Simulation summary

Al$_{4}$NAs$_{2}$Sb (I-4) by PBEsol => bulk elastic modulus 84 GPa
α-V2O5 (Pmmn), -3% biaxial strain in the (100) plane by r²SCAN+rVV10 => calculated min. direct gap 2.151 eV [experimental value: unstrained V2O5 (Pmmn): smallest direct gap 2.3 eV (powder, diffuse reflectance)]
CoAsO4 (C2/m) by r²SCAN+D3(BJ) => effective mass of electrons 1.12 mₑ
V4CrFe (P4/mmm) by PET-OMat-S (machine-learned potential) => volume per atom 12.5 A^3/atom